{"formula": "Li2TeF6", "sg": "P31m, trigonal", "xc": "r²SCAN", "volume [Å³/atom]": 11.4}
{"formula": "alpha-NaFeO2-type potassium bismuth disulfide", "measured": "volume 27.18 Å³/atom (293 K, diffraction)", "xc": "r2SCAN+rVV10", "volume [Å³/atom]": 26.8}